Compound, Symmetry, System, Theory, Remark, Result, experimental value
Al2SeS, Pmn21, "(100) surface, 7.5 Å film", PBE0@PBE, -, ionization energy 6.77 eV, -
Zr5Al2C3, C2/m, "W substituting for Zr (site 3 of 3), 1 in 15", r2SCAN meta-GGA, -, N(E) within ~0.4 eV of E_F 0.310 states/eV per atom, -
trigonal Ga3Sc2AlPN5, "P3, #143", -, MACE-MPA-0 (machine-learned potential), -, V/N 13.5 Å^3/atom, -
orthorhombic cobalt copper germanide CoCuGe2(100) slab, "Pmn2_1, #31", 8.7 Å film, DFT (PBEsol), -, specific surface energy 1.58 J/m², -
hexagonal InGaO3, P63/mmc, "(10-10) surface, 5.8 Å film", DFT (PBEsol), -, specific surface energy 0.90 J/m², -
Sc6AlIn3N10, Pm, -, DFT (PBE), doubtful: it includes the strain energy of another functional's geometry, enthalpy of mixing ΔH_mix from the R-3m end members Sc3In2N5 and Sc3Al2N5 25.23 meV atom⁻¹, -
α-AlF3, R-3c, -, DFT (PBE), -, V/N 11.8 Å^3/atom, volume 10.90 Å³/atom (diffraction)
cubic scandium titanium nitride Sc3TiN4, "Pm-3m, #221", "In substituting for Ti, 1 in 4", DFT (PBE), -, lattice parameter a 4.467 Å; average distance from the dopant site to its 6 nearest neighbors 2.341 Å; change in cell volume per atom 2.117 %, -
orthorhombic SrBr2 (strontium bromide), "Pnma, #62", "(100) surface, 11.5 Å film", DFT (PBE), -, E_vac − E_CBM 2.35 eV, -
trigonal cesium potassium bromide CsKBr2(11-20) slab, "P-3m1, #164", 4.7 Å film, PBE+D3(BJ), doubtful: it includes the strain energy of another functional's geometry, specific surface energy 0.24 J/m², -
tetragonal titanium vanadium oxide TiVO4, "I-4m2, #119", -, DFT (PBEsol), -, lattice parameter a 3.744 Å; c-axis length 9.375 Å; ρ 4.114 g/cm^3; avg. NN distance r_NN 1.910 Å; Ti–neighbour distance averaged over the 6 closest atoms 1.947 Å, -
orthorhombic Rh2CoNiTiAl3, "Amm2, #38", -, PET-OMat-S (machine-learned potential), -, V/N 13.2 Å^3/atom, -
monoclinic lithium silver chloride LiAg3Cl4(100) slab, "C2/m, #12", 19.1 Å film, HSE06@PBE, -, calculated min. direct gap 3.020 eV, -
orthorhombic AlNbO4 (aluminum niobate), "Pbcn, #60", "(010) surface, 11.3 Å film", r2SCAN meta-GGA, -, E_vac − E_CBM 3.91 eV, -
rhombohedral Tl2ClBr(11-20) slab, "R-3m, #166", 6.8 Å film, vdW-DF-C09, -, calculated min. direct gap 1.859 eV, -
orthorhombic Ti-Nb-Al compound Ti2NbAl5, "Pmm2, #25", "neutral antisite Nb on the Al sublattice (site 2 of 5), 32-atom cell", DFT (PBEsol), -, N(E) within ~0.4 eV of E_F 0.585 states/eV per atom, -
WMoN2, R3, -, DFT (PBEsol), -, ΔE_f -0.50 eV atom⁻¹, -
trigonal yttrium aluminum germanide YAl2Ge2, "P-3m1, #164", "Ga substituting for Ge, 1 in 12", PET-MAD-S 1.6 (machine-learned potential), -, substitutional energy -0.07 eV, -
trigonal Ge3C(11-20) slab, "P3m1, #156", 5.4 Å film, DFT (PBEsol), doubtful, N(E) within ~0.2 eV of E_F 0.240 states/eV per atom, -
B6P5N, P31m, -, PBEsol+D3, -, reciprocal of the direction-averaged inverse hole effective mass 0.386 m_e, -
TiAlO3, R-3, "Pb substituting for Ti, 1 in 8", SevenNet-0 (machine-learned potential), -, substitutional energy 4.80 eV, -
Zn4S3Se, Pmm2, -, TASK, -, reciprocal of the direction-averaged inverse hole effective mass 0.436 m_e, -
collapsed tetragonal CaFe2As2, I4/mmm, "(101) surface, 3.7 Å film", DFT (PBEsol), doubtful, specific surface energy 1.41 J/m², -
tantalum molybdenum sulfide TaMo3S8, -, nanosheet, MACE-MPA-0 (machine-learned potential), -, highest phonon frequency at q = 0 for the cell used in the calculation 411.0 1/cm, -